Computed values

[GGA-PBE] Pt3Pd3GeSi2 (space group P-62m), ε_biax = +3.6% in the (0001) plane: average volume per atom = 15 Å^3/atom
[Stillinger-Weber (force field)] Cd5S2SeTe2 (space group R3m), -2.25% axial strain in the [0001] direction: strain energy = 3.709 meV atom⁻¹, stress along the uniaxial loading direction (positive for tension) = -1.823 GPa
[MACE-MPA-0+D3(BJ) (machine-learned potential)] Al2SiGeO7 (space group Cm): K0 = 169 GPa
[PET-OMAD-S+D3(BJ) (machine-learned potential)] WS2 (space group P63/mmc), +3% (0001) biaxial strain, out-of-plane dimension fixed: strain energy = 28.89 meV atom⁻¹, average in-plane stress (tensile positive) = 8.835 GPa
[r²SCAN] HfSnS4, 2D form: computed smallest valence-to-conduction band gap at the same k-point = 1.358 eV
[PBE+U] Gd4ZrNiBi9 (space group P2/c): magnetic moment = 0.0 μB/atom
[GGA-PBE] ZrTiO4 (space group I-4m2), +3% [001] uniaxial strain, lateral dimensions fixed: lowest optical phonon frequency at Γ (imaginary shown as negative) = -186.6 1/cm
[GGA-PBEsol] NbNiGe2Si2 (space group C2): lattice parameter a = 4.639 angstrom, unit-cell edge length b = 8.400 angstrom, unit cell dimension c = 4.944 angstrom, density = 6.704 g/cm^3, average nearest-neighbor distance = 2.578 angstrom, conventional unit-cell parameter β = 114.8 degrees
[GGA-PBE] PbMgSe2 (space group P-6m2) (remark: doubtful: it includes the strain energy of another functional's geometry): heat of formation = -0.6 eV per atom
[SevenNet-l3i5 (machine-learned potential)] Sr2HfSnO6 (space group I4/m) (remark: without LO-TO splitting): highest-frequency Γ mode without LO–TO splitting = 775 1/cm
[PET-OMat-S+D3(BJ) (machine-learned potential)] Sr3AsCl3 (space group Pm-3m) (remark: without LO-TO splitting): highest-frequency Γ mode without LO–TO splitting = 182 1/cm
[mBJ] Ga3AlSb4 (space group Pmm2), +0.75% axial strain in the [010] direction: average electron effective mass = 0.15 m₀
[WC] TiScO3 (space group R3c): average DOS within approximately ±0.2 eV of the Fermi level = 0.444 states/eV per atom, spin polarisation in the vicinity of the Fermi level = 8.97 %, largest local spin magnetic moment μ_spin = 0.507 Bohr magnetons
[r²SCAN] Ga3AlN4 (space group Amm2), -1% axial strain in the [010] direction: average volume per atom = 11 Å^3/atom
[GGA-PBEsol] SnSi3C4 (space group Amm2), +1.6% [100] uniaxial strain, lateral dimensions fixed: average nearest-neighbor distance = 1.922 angstrom, smallest first-neighbour distance of tin = 2.084 angstrom, first-shell Sn bond distance (max.) = 2.115 angstrom
[PET-OMAD-S+D3(BJ) (machine-learned potential)] CaZn2P2 (space group P-3m1), +1.5% biaxial strain in the (11-20) plane: average volume per atom = 18 Å^3/atom [experimental value: unstrained CaZn2P2 (P-3m1): volume 19.31 Å³/atom (diffraction)]
[AM05] Pb4SSe2Te (space group Pm) (remark: doubtful: it includes the strain energy of another functional's geometry): heat of formation = -0.4 eV per atom
[DFT-LDA] BiSbS3, 2D form (remark: doubtful): conduction band minimum below the vacuum level = 5.5 eV
[MACE-MPA-0 (machine-learned potential)] MoPb2 (space group I4/mmm) (remark: without LO-TO splitting): highest-frequency Γ mode without LO–TO splitting = 137 1/cm
[GGA-PBE] HfWO5 (space group I4mm), at 3 gigapascals: unit cell dimension c = 9.527 angstrom, density = 5.462 g/cm^3, average nearest-neighbor distance = 1.863 angstrom
[PET-OMat-S (machine-learned potential)] tetragonal SrC2, +1% axial strain in the [001] direction: average volume per atom = 19 Å^3/atom [experimental value: unstrained SrC2 (I4/mmm): volume 19.09 Å³/atom (diffraction)]
[MACE-MPA-0 (machine-learned potential)] PtPd3Si4 (space group R3): K0 = 122 GPa
[HSE06@PBE] Cs4ClBr3 (space group Cmmm): computed smallest valence-to-conduction band gap at the same k-point = 5.477 eV
[GGA-PBEsol] CoIrPAs (space group Pmm2): heat of formation = -0.3 eV per atom
[GGA-PBEsol] YLuAl2O6 (space group I-42m), at the lattice parameters of LaLuAl2O6: harmonic mean of the directional hole effective masses = 0.983 m₀
[PBE+D3(BJ)] BiSbSTe2 (space group Cm): lattice parameter a = 19.59 angstrom, unit-cell edge length b = 4.194 angstrom, unit cell dimension c = 7.274 angstrom, density = 6.924 g/cm^3, average nearest-neighbor distance = 2.917 angstrom, conventional unit-cell parameter β = 97.36 degrees
[r²SCAN+D3(BJ)] Sn2ZnO3 (space group Cmm2): computed band-gap energy = 0.8 eV
[SevenNet-l3i5 (machine-learned potential)] Mg2Sn2STe3 (space group Pmmm), +4.5% (001) biaxial strain, out-of-plane dimension fixed: strain energy = 34.59 meV atom⁻¹, average in-plane stress (tensile positive) = 4.005 GPa
[rev-vdW-DF2] PbMn2GeO6 (space group P4mm): average volume per atom = 12 Å^3/atom
[AM05] Pb2TiSnO6 (space group P4/mmm) (remark: doubtful): average electron effective mass = 0.71 m₀
[revPBE+D3(BJ)] AuCuSn2 (space group P-3m1), +1.5% uniaxial strain along [1-100]: strain energy = 0.330 meV atom⁻¹, stress along the uniaxial loading direction (positive for tension) = 0.556 GPa
[r²SCAN] Fe3NiN (space group Pm-3m), at the lattice parameters of Fe3PdN: magnetic moment = 1.8 μB/atom [experimental value: unstrained Fe3NiN (Pm-3m): saturation moment per atom 1.44 μB]